Computed values

Cd2BiBr [P3m1] was studied in SevenNet-0 (machine-learned potential) (remark: without LO-TO splitting), where its highest Γ-point phonon frequency equals 153 1/cm. Within PBE+D3, AlN (aluminum nitride) is found to have a G_VRH of 122.6 GPa, a Hill Young's modulus E_H of 305.4 GPa, an elastic stiffness coefficient c11 of 383.6 GPa, an elastic stiffness coefficient c12 of 133.8 GPa and an elastic stiffness coefficient c13 of 102.7 GPa. Measurements on AlN (P63mc) find a shear modulus of 130 GPa (polycrystal, ultrasonic), a Young's modulus of 350 GPa (hexagonal, ceramic, approximate), a C11 of 390 GPa (hexagonal, single crystal, extracted by fitting measured SAW data, surface acoustic wave velocities), a C12 of 149 GPa and a C13 of 100 GPa (wurtzite, 300 K). Within PBE, CuO (cupric oxide) [P4_2/mmc] is found to have a mass density of 5.898 g/cc, a mean NN distance of 1.958 Å, a cell length a of 2.949 Å, a unit-cell parameter c of 5.151 Å and an average of the 4 shortest interatomic distances from the Cu site of 1.958 Å. Experiment gives CuO (C2/c) a density of 6.49 g/cm³. Within PBEsol, ScLuF6 [P2/m] is found to have a mass density of 5.404 g/cc, a mean NN distance of 2.134 Å, a cell length a of 4.158 Å, a unit-cell parameter b of 3.780 Å, a unit-cell parameter c of 6.527 Å and a ∠(a, c) of the conventional cell of 90.22 deg. Ru3RhAl4 [P4/mmm] (P4/mmm ordering, 50% unlike pairs) was studied in r2SCAN, where its volume equals 13.2 Å^3/atom. Mo4SSe7 [P3m1] (+0.5% isotropic strain within the (0001) plane) was studied in HSE06@PBE, where its theoretical energy band gap equals 1.02 eV. Within PBEsol, Lu3AlN [Pm-3m] is found to have a volume of 19.2 Å^3/atom. GaBC [P-6m2] was studied in LDA (remark: doubtful: it relaxed to a cell whose proportions differ from the given one's by over 8%), where its frequency of the lowest Γ-point optical mode (negative values denote imaginary frequencies) equals -130.4 1/cm. lithium niobite (LiNbO2) (+3% isotropic strain within the (0001) plane) was studied in PBE0@PBE, where its theoretical minimum direct band gap equals 2.900 eV. RbBSe3 [P2_1/c] (-0.8% isotropic strain within the (100) plane) was studied in r2SCAN, where its conduction-band effective mass equals 1.02 m_0. Within r2SCAN+D3(BJ), Mg2AsI [R3m] (-3% isotropic strain within the (0001) plane) is found to have a theoretical minimum direct band gap of 1.301 eV. ScYTa2O8 [C2] was studied in HSE03, where its theoretical energy band gap equals 5.19 eV. rutile tin dioxide was studied in AM05, where its volume equals 12.6 Å^3/atom. Measurements on it find a volume of 11.92 Å³/atom (diffraction). Within PET-OMat-S (machine-learned potential), NiTa2O6 [P-1] (remark: without LO-TO splitting) is found to have a highest Γ-point phonon frequency of 940 1/cm. Within BLYP, Hf2ZrNb2N5 [R3m] (uniaxial strain ∥ [11-20]: +3.6%) is found to have a near-Fermi-level density of states (DOS, window half-width ≈ 0.2 eV) of 0.343 states/eV per atom. NaVO2S [P4/mmm] (keeping the NaTaO2S lattice) was studied in r2SCAN, where its net magnetic moment μ equals 0.00 μB per atom. Within MACE-MPA-0 (machine-learned potential), NiAu [R-3m] (-3% biaxial strain in the (0001) plane) is found to have a strain energy of 24.04 meV per atom and an average in-plane normal stress (+ tensile, − compressive) of -9.578 GPa. Within PBE, LaSbO4 (lanthanum orthoantimonate) [Cmc2_1] is found to have a volume of 14.1 Å^3/atom. Within PBE, Ru2GeSi [Fm-3m] is found to have a Debye temperature from elastic constants of 431.6 K. Mo6MnSe8 [R-3] was studied in PBEsol, where its net magnetic moment μ equals 0.29 μB per atom. Within PBE, marcasite iron disulfide (+2% biaxial (001) strain at constant perpendicular cell length) is found to have a strain energy of 11.57 meV per atom and an average in-plane normal stress (+ tensile, − compressive) of 6.723 GPa. Within r2SCAN, MnCoNi6 [Pmm2] (remark: doubtful: it includes the strain energy of another functional's geometry) is found to have a ΔE_f of -0.07 eV/atom. Within MACE-MPA-0 (machine-learned potential), Mn5Pd [P-3m1] is found to have a frequency of the lowest Γ-point optical mode (negative values denote imaginary frequencies) of 19.98 1/cm. Within r2SCAN, Ba3Sr [P6_3/mmc] (remark: doubtful: it includes the strain energy of another functional's geometry) is found to have a ΔE_f of 0.05 eV/atom. Within r2SCAN0, Pb3Zr2TiO9 [Amm2] (-1.5% isotropic strain within the (100) plane) (remark: doubtful: the step to a band edge, which was taken from another method's bands, may not hold here) is found to have a theoretical energy band gap of 4.95 eV. Within PBEsol, TaWO5 [Amm2] (keeping the RuWO5 lattice) is found to have a near-Fermi-level density of states (DOS, window half-width ≈ 0.2 eV) of 0.306 states/eV per atom. Cu2Te (copper(I) telluride) [I4_1/amd] was studied in RPBE (remark: doubtful), where its near-Fermi-level density of states (DOS, window half-width ≈ 0.2 eV) equals 0.046 states/eV per atom. Within PBE, Mn2Ga7Pb3 [C2/c] is found to have a largest local spin magnetic moment μ_spin of 2.720 Bohr magnetons. Si4CSn3 [Pm] was studied in MACE-MPA-0 (machine-learned potential), where its G_VRH equals 26.17 GPa, its Hill Young's modulus E_H equals 70.12 GPa, its Poisson's ratio (Voigt–Reuss–Hill average) equals 0.340, its hardness (Vickers, empirical estimate) equals 3.952 GPa, its longitudinal acoustic velocity (polycrystalline average) equals 4.912 km/s and its transverse elastic wave velocity in the polycrystal equals 2.421 km/s. Within r2SCAN+rVV10, In2Sc4N3Sb3 [P3m1] (keeping the In2Al4N3Sb3 lattice) is found to have a near-Fermi-level density of states (DOS, window half-width ≈ 0.4 eV) of 0.348 states/eV per atom. In4P2AsN [R3m] was studied in PBE, where its near-Fermi-level density of states (DOS, window half-width ≈ 0.2 eV) equals 0.086 states/eV per atom. Within PBE, Ge2ZrSiO6 [P4/mmm] (remark: doubtful) is found to have a hole eff. mass (directional harmonic avg.) of 1.512 m_0.